{"formula": "(110) orthorhombic TiWSi4 surface", "sg": "F222", "case": "8.1 Å thick film", "xc": "DFT (PBEsol)", "DOS near E_F (about ±0.2 eV) [states/eV per atom]": 0.496}
{"formula": "orthorhombic ordered TiSi0.75Ge0.25", "sg": "Fmmm", "xc": "WC", "DOS near E_F (about ±0.4 eV) [states/eV per atom]": 0.629}
{"formula": "(11-20) rhombohedral In2NP surface", "sg": "R3m", "case": "5.7 Å thick film", "xc": "DFT (PBEsol)", "electron affinity χ [eV]": 4.6}
{"formula": "NbTi3Si3Ge", "sg": "Pm", "xc": "DFT (PBEsol)", "a-axis lattice constant [Å]": 4.407, "cell parameter along the b axis [Å]": 3.580, "cell parameter along the c axis [Å]": 7.534}
{"formula": "rhombohedral BiSbSe3", "sg": "R3m", "xc": "rev-vdW-DF2", "isotropic shear modulus μ (Hill approximation) [GPa]": 23.09, "Young's modulus (Voigt–Reuss–Hill average) [GPa]": 57.40, "elastic tensor component C11 [GPa]": 84.66, "elastic tensor component C12 [GPa]": 23.59, "elastic tensor component C13 [GPa]": 23.58, "elastic tensor component C33 [GPa]": 42.30}
{"formula": "BiF3", "sg": "Pnma", "case": "(100) surface, 9.8 Å film", "xc": "DFT (PBEsol)", "E_vac − E_VBM [eV]": 7.7}
{"formula": "tungstenite (WS2)", "sg": "P6_3/mmc", "case": "ultrathin sheet, 2-layer", "xc": "r2SCAN+rVV10", "theoretical E_g^dir [eV]": 1.979, "expt.": "bulk WS2 (P63/mmc): smallest direct gap 1.97 eV (spectroscopic ellipsometry)"}
{"formula": "MoSi2-type Hf2Cu", "sg": "I4/mmm", "case": "(001) surface, 5.6 Å film", "xc": "DFT (PBE)", "mean distance to the closest neighbouring atom [Å]": 2.743, "height difference between the highest and lowest nuclei in the film [Å]": 3.148, "minimum interatomic distance [Å]": 2.743}